Calculations on MoMnP (No. 189) with r²SCAN yield a density ρ of 7.88 g/cm³, an energy relative to the most stable decomposition products of 21 meV/atom, an energy of cohesion of 4.57 eV atom⁻¹ and a DOS at the Fermi level of 0.45 per eV per atom.

With r²SCAN, we obtain for Na$_2$Lu$_4$Si$_8$PN$_{17}$ (No. 8) a r2SCAN electronic dielectric constant of 4.40.

Calculations on neutral V$_{N}$ in Mo$_6$Ni$_3$GaN$_2$ (No. 155) (N-rich conditions) with r²SCAN yield a formation enthalpy of 1.87 eV.

With r2SCAN+rVV10, we obtain for La6Si2O3N6 (P-1) a density ρ of 6.62 g/cm³, an energy relative to the most stable decomposition products of 60 meV/atom and an energy of cohesion of 6.42 eV atom⁻¹.

With HSE, we obtain for SiC$_{53}$ (No. 216) a formation energy from the elements of 0.15 eV atom⁻¹.

Calculations on Ca$_6$Cu$_6$BiSbP$_4$ (No. 174) with r2SCANh yield a formation energy from the elements of -0.88 eV atom⁻¹.

Calculations on LiCa$_6$LaTi$_8$O$_{24}$ (No. 6) with PBE0 yield a theoretical band gap with SOC of 4.74 eV, a density ρ of 4.28 g/cm³ and an energy relative to the most stable decomposition products of 12 meV/atom.

With r²SCAN, we obtain for TiTaVIr$_3$Ge$_2$Bi (No. 8) a volume of 18.2 Å^3/atom.

With HSE, we obtain for TlMgF$_3$ (No. 221) a theoretical bandgap of 5.20 eV.

Calculations on the (10$\bar{3}$) facet of SnSi$_9$ (No. 4) with r²SCAN yield an ionisation energy of 4.85 eV.

Calculations on cubic perovskite CsMgF$_3$ with r²SCAN yield a shear modulus of elasticity of 43 GPa and a Young's modulus of 107 GPa.

With HSE, we obtain for Li$_3$MgBeAl$_7$Sb$_4$Te$_8$ (No. 1) a theoretical bandgap of 1.89 eV.

Calculations on LiHf2ZrS6 (P-31m) with r²SCAN yield a total magnetic moment per atom of 0.00 μ_B/atom.

With r²SCAN, we obtain for Tl$_2$Sc$_6$Sb$_3$Te$_6$ (No. 162) a total magnetic moment per atom of 0.00 μ_B/atom.

With r2SCANh, we obtain for FeVO$_4$ (No. 2) a volume of 15.3 Å^3/atom. Measurements on FeVO4 (Cmcm) find a volume of 11.86 Å³/atom (diffraction).

Calculations on the (013) surface of VCoP (Pnma) with r²SCAN yield an E$_{vac}$ − E$_F$ of 4.26 eV.

With r²SCAN, we obtain for a neutral Ca vacancy in Ca2Ir2Al (Immm) (Ca-rich) a formation enthalpy of 3.14 eV.

Calculations on CuTe (No. 160) with RPBE (remark: on (0001)) yield a potential of zero charge (RPBE) of 0.37 V and an electrochemical double layer capacitance per unit area at the RPBE level of 13.9 μF/cm².

Calculations on SbAs$_2$I$_9$ (No. 143) with HSE yield a theoretical E$_g$ (direct) of 2.49 eV.

Calculations on the (511) surface of RhPdAuIn2 (Cmmm) with r2SCAN+rVV10 yield an E$_{vac}$ − E$_F$ of 4.76 eV.

Calculations on the (1$\bar{1}$3) facet of Ag$_2$CrGe$_8$Te$_{11}$ (No. 1) with r²SCAN yield a γ$_{surf}$ of 0.27 J/m².

With r²SCAN, we obtain for MnCo$_4$Ge$_6$ (No. 121) a theoretical bandgap of 0.00 eV.

With derived from HSE06, and from the study of doping limits (r2SCAN+rVV10, against HSE06's band edges), we obtain for Li2CdSe2 (P42/nmc) a separation of the n-type and p-type Fermi-level pinning energies of 1.09 eV.

With HSE, we obtain for K2PtO2 (I4/mmm) a theoretical bandgap of 2.37 eV.

With r²SCAN, we obtain for YPd$_5$Ag$_2$Hg$_2$ (No. 65) a volume of 17.6 Å^3/atom.

With r²SCAN, we obtain for Hf4Zr2Sn3N4 (P-6m2) (no spin) a volume of 15.9 Å^3/atom.

With r2SCAN+rVV10, we obtain for the (112) facet of InCl (No. 63) a γ$_{surf}$ of 0.23 J/m².

With HSE, we obtain for Zr$_6$CN (No. 163) a theoretical bandgap of 0.00 eV.

With r²SCAN, we obtain for MgHfSe$_3$ (No. 182) a total magnetic moment per atom of 0.00 μ_B/atom.

With r2SCAN+rVV10, we obtain for the (001) facet of Ba$_8$Bi$_4$Rh$_3$IrO$_{20}$ (No. 1) (remark: from the mean of two faces 0.6 eV apart) an ionization energy (IE) calculated with a semilocal XC functional of 2.30 eV and a depth of the conduction band minimum below the vacuum level in semilocal DFT of 1.98 eV.

Calculations on the (010) surface of Zr3In (Cmcm) with the study of adsorption in HSE06 (starting from r2SCAN's structures) yield a DFT-HSE06 adsorption energy of atomic hydrogen of -0.59 eV.

With r²SCAN, we obtain for the (12$\bar{2}$) facet of Mg$_{15}$AlSi$_{15}$BAs$_{24}$P$_8$ (No. 1) a γ$_{surf}$ of 0.75 J/m².